First-principles data

Crystal  Space group  Case  Theory  Remark  Result  experimental value
La2Pt2SiGe  Imm2  1 + 1 superlattice  GGA-PBE  -  ΔE_f -1.1 eV/atom  -
SeSnTe  -  nanosheet, bilayer, parallel stacking, Te over Se  revPBE+D3(BJ)  -  D(E) averaged from about 0.2 eV below to about 0.2 eV above E_F 0.390 states/eV per atom; bilayer binding energy 0.351 J m-2  -
MgVAsP  P-6m2  2 + 2 superlattice  GGA-PBEsol  doubtful: it includes the strain energy of another functional's geometry  ΔE_f -0.4 eV/atom  -
Te₂V  -  nanosheet, bilayer, 180° twist, Te on top of V  rev-vdW-DF2  -  vacuum work function 5.2 eV  -
AlC₂GaNb₄  P3̄m1  superlattice with a 2 + 2 repeat  GGA-PBE  -  V/N 15 Å³/atom  -
PtSe2  -  sheet, two layers, parallel, Se over a deeper Se  DFT-LDA  -  ionization energy 5.0 eV  -
Cd₃HgSSeTe₂  P3m1  superlattice with a 2 + 2 repeat  Stillinger-Weber (force field)  -  V/N 30 Å³/atom  -
Al₄CoNi₃Si₄  P2₁/m  superlattice with a 4 + 4 repeat  MACE-MPA-0 (machine-learned potential)  -  ΔE_f -0.5 eV/atom  -
BiSbSe₂Te  -  nanosheet, bilayer, parallel stacking, Se over Se  PBE+D3(BJ)  -  E_vac − E_CBM 4.7 eV  -
AlAs  -  -  GW (G0W0 from PBE)  -  calculated E_g 2.1 eV  band gap 2.16 eV (cubic, indirect)
SSeZr  -  nanosheet, bilayer, one layer rotated by 180°, S directly above S  PET-MAD-S 1.6+D3(BJ) (machine-learned potential)  -  bilayer binding energy 0.328 J m-2  -
BiNi₃SbSn₂  Pm  superlattice with a 2 + 2 repeat  GGA-PBEsol  -  V/N 18 Å³/atom  -
MnSO4  Cmcm  -  LAK  -  calculated E_g 3.1 eV  -
Se₄SnZr  Cmmm  -  SCAN  -  D(E) averaged from about 0.4 eV below to about 0.4 eV above E_F 0.179 states/eV per atom  -
CMoNTi₂W  Imm2  superlattice with a 1 + 1 repeat  r²SCAN  -  D(E) averaged from about 0.4 eV below to about 0.4 eV above E_F 0.651 states/eV per atom  -
Bi₂GeSeTe₃  -  nanosheet, bilayer, parallel stacking, Te over Bi  HSE  doubtful: the step to a band edge, which was taken from another method's bands, may not hold here  calculated E_g 0.0 eV  -
S₄SeTe₃Zr₄  Cm  -  SevenNet-0 (machine-learned potential)  -  V/N 27 Å³/atom  -
HfSi₂Ti  Pmc2₁  superlattice with a 3 + 3 repeat  GGA-PBEsol  -  D(E) averaged from about 0.4 eV below to about 0.4 eV above E_F 0.351 states/eV per atom  -
IrPd  P3̄m1  superlattice with a 2 + 2 repeat  PET-OMAD-S (machine-learned potential)  -  V/N 14 Å³/atom  -
Fe2Rh2N  P4/mmm  -  SevenNet-0 (machine-learned potential)  -  ΔE_f 0.0 eV/atom  -
O₂W  -  nanosheet, bilayer, one layer rotated by 180°, O at the hollow site  r²SCAN  -  ionization energy 6.5 eV  -
Nb₂Re₄TaTi  P2/m  superlattice with a 1 + 1 repeat  GGA-PBE  doubtful: it includes the strain energy of another functional's geometry  ΔE_f -0.2 eV/atom  -
Pt2GeSi  Pmn21  -  PET-OMat-S (machine-learned potential)  -  V/N 16 Å³/atom  -
Au₂GeSnY₂  P3m1  superlattice with a 1 + 1 repeat  GGA-PBE  doubtful  D(E) averaged from about 0.4 eV below to about 0.4 eV above E_F 0.192 states/eV per atom  -
B2 AuMg  Pm3̄m  -  GGA-PBE  -  V/N 18 Å³/atom  volume 17.48 Å³/atom (diffraction)
hexagonal antiperovskite Ba₃BiN  -  -  PET-OMat-S+D3(BJ) (machine-learned potential)  -  ΔE_f -0.8 eV/atom  -
CaSnF2I2  P4mm  -  rev-vdW-DF2  -  ΔE_f -2.3 eV/atom  -
CoCu₄NiSn₂  Amm2  superlattice with a 1 + 1 repeat  DFT-LDA  -  ΔE_f 0.0 eV/atom  -
InGaS2  -  sheet, two layers, parallel, S over S  HSE06@PBE  doubtful  ionization energy 6.3 eV  -
HgS₂Zn  R3m  -  MS2  doubtful: it includes the strain energy of another functional's geometry  ΔE_f -0.4 eV/atom  -
AsCrNbPW₂  Pm  superlattice with a 2 + 2 repeat  GGA-PBE  -  mean interatomic distance between phosphorus and its 14 nearest neighbouring atoms 2.918 Å; mean interatomic distance between arsenic and its 14 nearest neighbouring atoms 2.923 Å  -
InNb₆Pt  Pm3̄  superlattice with a 1 + 1 repeat  rev-vdW-DF2  doubtful: it includes the strain energy of another functional's geometry  ΔE_f -0.2 eV/atom  -